Simulation summary

GaTe2Tl (I4/mcm) / r2SCAN meta-GGA / volume: 31.5 Å³/atom; vs experiment: volume = 30.48 Å³/atom (diffraction)
S4VW (P-6m2), neutral point defect Vac(W), 24-atom cell, from the pure elements / PET-OMat-S (machine-learned potential) (remark: doubtful: it includes the strain energy of another functional's geometry) / formation energy: 6.15 eV
1T-SSeSn / PBE+D3(BJ) / lattice constant a: 3.749 Å / lattice constant c: 5.892 Å
bcc Fe (001) (Im-3m), 9.9 Å film / r2SCAN meta-GGA (remark: doubtful: it includes the strain energy of another functional's geometry) / surface energy: 2.32 J/m2; vs experiment: Fe (Im-3m): mean surface energy = 1.95 J/m² (in ultra high vacuum or helium)
ordered Ge0.25Si0.75O2 (Cmmm), point defect Ga(Si) (site 1 of 2), 1 in 6 / GGA-PBEsol / lattice constant a: 6.084 Å / lattice constant b: 6.062 Å / lattice constant c: 5.541 Å / mean distance from the doped site to its 6 nearest neighbours: 1.928 Å / change in volume per atom: 3.452 %
Ga4Te3Se (P3m1), Sb substituting for Te (site 2 of 3), 1 in 12 / r²SCAN+D3(BJ) / lattice constant a: 4.016 Å / lattice constant c: 16.43 Å / mean distance from the doped site to its 3 nearest neighbours: 2.580 Å / change in volume per atom: -1.311 %
InGaSe2 (R3m), sheet, 2 layers / r²SCAN+D3(BJ) / mean distance to the nearest neighbour: 2.555 Å / height between the outermost atoms: 13.33 Å / mean spacing of the layers: 8.270 Å
4H-SZn (11-20), 3.8 Å film / GGA-PBE / ionization energy: 6.23 eV; vs experiment: SZn (phase not stated): ionisation energy = 7.5 eV (photothreshold)
CCr (Fm-3m), vanadium-on-chromium substitution, 1 in 16 / r2SCAN meta-GGA / density of states within about 0.4 eV of the Fermi level: 0.469 states/eV per atom / spin polarisation near the Fermi level: 63.50 % / net spin moment of the cell: 28.69 μB / largest spin moment on one atom: 2.188 μB
SSe3SnTi (Pm), point defect Sc(Ti), 25% Sc / PBE+D3(BJ) (remark: doubtful) / density of states within about 0.4 eV of the Fermi level: 0.339 states/eV per atom
Al4Co3 (001) (C2/m), 13.5 Å film / GGA-PBEsol / mean distance to the nearest neighbour: 2.364 Å / distance between the film's outermost nuclei: 11.89 Å / shortest distance between two atoms: 2.330 Å
Cd2HgSSe2 (100) (Imm2), 4.3 Å film / PBE+D3(BJ) / calculated smallest direct gap: 1.509 eV
CdZnSe2 (R3m), (11-20) surface, 16.8 Å film / HSE06@PBE / ionization energy: 6.24 eV
alpha-Cl2Mg, nanosheet, 3 layers / r²SCAN+D3(BJ) / mean distance to the nearest neighbour: 2.492 Å / height between the outermost atoms: 14.45 Å / mean spacing of the layers: 5.853 Å
zinc-blende Si0.5Ge0.5 (110), 9.8 Å film, hydrogen-capped / HSE06@PBE / calculated band gap: 1.67 eV; vs experiment: Si0.5Ge0.5 (alloy, amorphous): optical gap = 1.45 eV (film, hydrogenated a-Si,Ge:H, about 50 at.% Ge, glow discharge, Tauc plot)
zinc-blende GaSb (110) (F-43m), 17.6 Å film / GGA-PBE / electron affinity: 4.07 eV; vs experiment: electron affinity = 4.06 eV (single crystal, (110) face, photoelectric threshold minus gap)
Ga4AlSb5 (Cm), neutral Sb vacancy (site 5 of 5), 30-atom cell / r2SCAN meta-GGA (remark: doubtful: the moment doesn't fit the electron count, so bands are partly filled on this k-mesh) / net spin moment of the cell: 0.556 μB / largest spin moment on one atom: 0.051 μB
CLaLi3Se (P3m1) / AM05 (remark: doubtful: it includes the strain energy of another functional's geometry) / formation energy: -0.56 eV/atom
Co3LiNa2O6 (C2/m) / PET-OMAD-S (machine-learned potential) (remark: without LO-TO splitting) / highest zone-center phonon frequency: 599 cm-1
C2HfSi, (11-20)-oriented slab, about 10 Å thick (on the ordered crystal's own axes), with V for the outermost Hf / vdW-DF-cx / ionization energy: 4.26 eV
ordered Sn0.25Ge0.25Si0.5O2 (P1) / MACE-MPA-0 (machine-learned potential) / shear modulus (Hill average): 23.16 GPa / Young's modulus (Hill average): 57.41 GPa / highest zone-centre vibration of the computed cell: 1122 cm⁻¹ / energy of mixing from GeSiO4 and SnSiO4 in the C2 structure: -7.080 meV/atom
Sn2Hf3GeSi2O16 (Pmm2) / GGA-PBE / hole mass (harmonic mean over directions): 1.716 m_e
Sc2AlN3 (Cmcm) / PET-OMat-S (machine-learned potential) / lowest optical phonon at the zone centre (negative if imaginary): -58.12 cm⁻¹
AuCuSnBi (P3m1), (11-20) surface, 8.9 Å film / GGA-PBE / surface energy: 0.55 J/m2
BaCl2 (Pnma), neutral point defect V(Cl) (3-fold site), 24-atom cell, Cl-rich / SevenNet-l3i5 (machine-learned potential) / formation energy: 3.05 eV
SrB4S7 (Pmn21), Ba substituting for Sr, 1 in 4 / r²SCAN+rVV10 (remark: doubtful: it includes the strain energy of another functional's geometry) / substitution energy: -0.38 eV
tetragonal perovskite BaO3Ti, neutral point defect V(Ti), 30-atom cell, from the pure elements / MACE-MPA-0 (machine-learned potential) / formation energy: 13.56 eV
rhombohedral MoS2, nanosheet, 3 layers / rVV10 / cleavage energy: 0.50 J/m2
ordered Sn0.5Si0.25Ge0.25O2 (Pmmm) / SevenNet-0 (machine-learned potential) / formation energy: -1.77 eV/atom
C40 NbSi2 (P6222), point defect Ta(Nb), 11.1% Ta / r2SCAN meta-GGA / density of states within about 0.4 eV of the Fermi level: 0.298 states/eV per atom
α-quartz O2Si (10-10) (P3121), 10.0 Å film / PW91 (remark: doubtful: it includes the strain energy of another functional's geometry) / surface energy: 1.93 J/m2; vs experiment: surface energy = 1.03 J/m² (quartz, single crystal, (10-10) face, fracture surface energy, may include dissipation, double cantilever beam cleavage)
In6PAs5 (P2), Sn substituting for As (site 3 of 3), 1 in 10 / WC (remark: doubtful: it includes the strain energy of another functional's geometry) / substitution energy: 1.25 eV